Simulation summary

* Ag₂BeSiS₄ (Pc): r2SCAN+rVV10 density 4.17 g/cm³, energy above competing phases 7 meV/atom, cohesive energy 4.07 eV/atom
* LiGaSn2Se6 (Cc): HSEsol formation energy -0.6 eV per atom
* Cu4AgSn (F-43m): r2SCAN density 9.38 g/cm³, energy above competing phases 51 meV/atom, cohesive energy 3.57 eV/atom, states at Fermi level 0.39 per eV per atom
* Ca4Al6O12Te (I-43m): a fit to the RPA's screening (on r2SCAN's bands) inverse range of the screening 1.26 Å⁻¹
* Ba₃Ag₂Au₃ (Cmcm): r2SCAN+rVV10 bulk modulus 39 GPa
* K₃GdI₆ (P2₁/c): r2SCAN density 3.83 g/cm³, energy above competing phases -3 meV/atom, cohesive energy 3.09 eV/atom
* Na₂AuP (Cmcm): AMSET without the carriers' screening of phonons (r2SCAN's bands fitted to HSE06's, with spin-orbit coupling) share of polar phonons in the pure crystal's scattering of holes at 600 K 92 %, ratio of the best axis's peak power factor with holes at 600 K by AMSET to the worst axis's at that doping 15.5, peak power factor with holes at 600 K by AMSET along the best axis 34.4 μW/(cm K²), conductivity with 10¹⁹ holes per cm³ at 600 K by AMSET 17 S/cm, mobility with 10¹⁹ holes per cm³ at 600 K by AMSET 10 cm²/(V s)
* Co₅Ga₆(011) slab (Immm): r2SCAN work function 4.2 eV
* HfGeS (P4/nmm): r2SCAN+rVV10 computed band gap 0.0 eV
* NbAs3O8 (Pc): r2SCAN+rVV10 formation energy -1.7 eV per atom
* SnGeO₃ (R-3): AMSET without the carriers' screening of phonons (r2SCAN's bands fitted to HSE06's, with spin-orbit coupling) mobility of holes at 900 K by AMSET 10 cm²/(V s), peak power factor with holes at 900 K by AMSET 2.8 μW/(cm K²), Seebeck coefficient with 10¹⁹ holes per cm³ at 900 K by AMSET 323 μV/K, peak figure of merit with holes at 900 K for an assumed lattice 0.21, mobility of holes at 900 K by AMSET along the second-best axis 9 cm²/(V s), rate at which polar phonons scatter holes in the pure crystal at 900 K 329.7 per ps
* V₃Si (P4₂/n): r2SCAN formation energy -0.4 eV per atom [measured: V3Si (Pm-3n): formation enthalpy = -185.6 kJ/mol (powder, calorimetry)]
* In₂Ga (I4/mcm): r2SCAN spread of the superconducting gap over the Fermi surface in r2SCAN, with any correction for spin-orbit coupling 20 %, London penetration depth without defects in r2SCAN, with any correction for spin-orbit coupling 36 nm, coherence length without defects in r2SCAN, with any correction for spin-orbit coupling 102 nm, product of λ and the phonons' mean square energy in r2SCAN, with any correction for spin-orbit coupling 80 meV², logarithmic mean energy of the phonons that couple 4.7 meV
* P₂S₃(010) slab (P2₁/c): r2SCAN+rVV10 ionization potential 6.2 eV
* Zn₂BeO₃(100) slab (Imm2): r2SCAN+rVV10 surface energy 1.2 J/m²
* MgB₂C₂ (Pnnm): r2SCAN formation energy -0.2 eV per atom
* MgS (F-43m): r2SCAN hydrostatic piezoelectric coefficient 0.0 pC/N, largest piezoelectric shear coefficient 9.4 pC/N, largest coupling of a shear thickness vibration 4.9 %, sensing figure of a clamped film 5.4 GV/m
* Cd4ZnTe5 (I-4): r2SCAN+rVV10 formation energy -0.5 eV per atom
* 2H-AgNiO₂ (P6₃/mmc): r2SCAN, from the optical spectrum plasma energy of the free electrons 2.76 eV
* LaGaBiSb (C2221): r2SCAN+rVV10 width of the hyperbolic range of photon energy 0.27 eV, chroma C* 2, lightness L* 75, redness a* 0.00, yellowness b* -2, least plasma energy over polarisations 0.82 eV
* η-Ti₄Ni₂O: r2SCAN net magnetic moment 0.4 μB per atom
* HfV₂O₆ (C2/m): r2SCAN+U with the gap of HSE06, with independent particles film's extinction coefficient k at 193 nm 0.82, film's refractive index n at 193 nm 2.66
* YAgIn2 (Cmcm), (010) surface: r2SCAN work function 4.2 eV
* LiAlTiO₄ (P4₃22): r2SCAN+U+rVV10 bulk modulus 156 GPa
* Co₂NbGa (Fm-3m): r2SCAN largest atomic moment 1.18 μB, magnetisation 0.45 T, size of the spin polarisation at Fermi level 100 %, lead of parallel spins over the best other order 121 meV per magnetic atom [measured: saturation moment per atom = 0.4475 μB (10 K, magnetization)]
* LiYS₂ (R-3m): DD-r2SCANH with spin-orbit coupling excess of the least direct gap over the band gap by DD-r2SCANH 1.12 eV
* CaBeGe(0001) slab (P-6m2): r2SCAN surface energy 1.2 J/m²
* In2V2O7 (C2/m): r2SCAN with the gap of HSE06, with independent particles film's extinction coefficient k at 193 nm 1.12, film's refractive index n at 193 nm 2.55
* Zn₂Ge₃O₈ (P4₃32): r2SCANh computed least direct gap 4.43 eV, computed band gap with spin-orbit coupling 4.39 eV, density 5.76 g/cm³, energy above competing phases 7 meV/atom [measured: density = 5.72 g/cm³ (ordered spinel, X-ray density)]
* AgCuCdSiSe₄(001) slab (I-4): r2SCAN (remark: may be polar) surface energy 1.0 J/m²
* Mg2Au (I4/mcm), (101) surface: r2SCAN surface energy 0.9 J/m²
* Ba6Rh2Ag (P-31m): r2SCAN bulk modulus 17 GPa